First-principles data

## monoclinic Al1 As4 Ga1 In2 [Cm, #8], (010) slab, d_slab = 4.2 Å
DFT (PBE) results
computed Eg^dir: 1.955 eV

## zinc-blende GaN [F-43m]
DFT (PBEsol) results
heat of formation: -0.62 eV/atom
experiment: GaN (P63mc): formation enthalpy = -100 kJ/mol, or -0.54 eV/atom